DFT results

Formula  Space group  Case  Method  Remark  Computed band-gap energy [eV]  lab value
GaAl$_{3}$N$_{4}$  P3m1  -  GGA-PBE  -  3.44  Al0.75Ga0.25N (alloy, wurtzite, P63mc): band gap 5.25 eV (film, 300 K, deep-UV photoluminescence)
BaPbTi2O6  Pmm2  -  HSE  -  3.25  -
α-Li$_{2}$O  -  biaxially strained by +0.8% in the (111) plane  GGA-PBE  -  4.95  unstrained Li2O (Fm-3m): band gap 8.0 eV
PdO  P4$_{2}$/mmc  same cell size and shape as NiO  GGA-PBEsol  -  0.00  PdO (phase not stated): band gap 0.8 eV (approximate, p-type)
Mo$_{2}$SSe$_{2}$Te  Pm  -3% uniaxial deformation along [010], cell otherwise fixed  GW (G₀W₀@PBE)  -  1.02  -
InF$_{3}$  R$\bar{3}$c  under 10 GPa pressure  HSE06@PBE  -  6.53  InF3 (R-3c) at ambient pressure: band gap 8.2 eV
Mo$_{6}$PbS$_{8}$ Chevrel phase  -  -  r²SCAN  -  0.00  -
GeSi$_{2}$N$_{4}$  P2$_{1}$/m  biaxially strained by -0.5% in the (100) plane  PBE0@PBE  -  5.83  -
PbF$_{2}$  Fm$\bar{3}$m  biaxially strained by +1.5% in the (111) plane  HSE06@PBE  -  5.69  unstrained PbF2 (cubic, Fm-3m): band gap 5.0 eV
Ti$_{2}$CoAl  P4/mmm  -  MS2  -  0.00  -
GeTiO$_{4}$  Cmmm  -  HSEsol  -  2.79  -
ScBiAl$_{2}$O$_{6}$  R3  +1.6% uniaxial deformation along [0001], cell otherwise fixed  PBE0  doubtful: the step to a band edge, which was taken from another method's bands, may not hold here  5.04  -
In$_{7}$PAs$_{6}$  R3  biaxially strained by -1.5% in the (11$\bar{2}$0) plane  HSE  -  0.62  -
In$_{3}$GaSe$_{3}$S  -  nanosheet, biaxial strain ε$_{∥}$ = +2.4%  vdW-DF2  -  1.02  -
K$_{2}$SrH$_{2}$Br$_{2}$  P4/mmm  -  GW (G₀W₀@PBE)  -  5.50  -
TiSnS$_{4}$  P3m1  biaxially strained by +1% in the (0001) plane  DFT-LDA  -  0.27  -
MnTe  R-3m  -  PBE0  doubtful: the step to a band edge, which was taken from another method's bands, may not hold here  1.84  MnTe (NiAs type, P63/mmc): band gap 1.27 eV
Li$_{2}$PbGeS$_{4}$  I$\bar{4}$  biaxially strained by -3% in the (001) plane  HSE  -  1.96  unstrained Li2PbGeS4 (I-42m): band gap 2.41 eV
ScNbO$_{4}$  P$\bar{4}$m2  -  HSE  -  3.23  ScNbO4 (monoclinic wolframite-type, P2/c): band gap 4.8 eV (powder, UV-vis diffuse reflectance)
TiMo$_{2}$Se$_{6}$  -  nanosheet, same cell size and shape as TiMo$_{2}$S$_{6}$  GGA-PBE  -  0.00  -
OsGe  P2$_{1}$3  biaxially strained by +1.6% in the (111) plane  HSE06@PBE  -  0.77  -
SrAl$_{2}$ZrO$_{6}$  P4/mmm  -  GW (G₀W₀@PBEsol)  -  3.22  -
2H-AlN  -  shear strain of +2.25% between the [0001] and [1$\bar{1}$00] directions  GGA-PBEsol  -  4.09  unstrained AlN (wurtzite, P63mc): band gap 6.0 eV (300 K)
PbSc$_{2}$B$_{2}$O$_{7}$  R32  -  WC  -  4.05  -
GaSe  -  sheet, +0.5% uniaxial strain along a shortest lattice vector  GGA-PBE  -  1.76  -
wurtzite ZnO  P63mc  -  MS2  -  0.73  band gap 3.4 eV (298 K)
cubic RbCdF3  Pm-3m  +1.5% shear strain between [001] and [110]  HSE06@PBE  -  5.14  -
MoVSe$_{4}$  P$\bar{6}$m2  same cell size and shape as MoVS$_{4}$  rev-vdW-DF2  -  0.00  -
CdZnTe2  P-4m2  +0.8% uniaxial strain along [001]  GGA-PBE  -  0.70  -
GaAlN$_{2}$  P3m1  ordered P3m1 structure with 33% unlike-atom pairs  PBE0@PBE  -  4.52  -
Hf$_{3}$ZrNb$_{2}$N$_{6}$  P3m1  biaxially strained by +2.4% in the (0001) plane  optB88-vdW  -  0.00  -
YBiIn$_{2}$O$_{6}$  P$\bar{3}$m1  biaxially strained by +3% in the (0001) plane  HSE06@PBE  -  2.53  -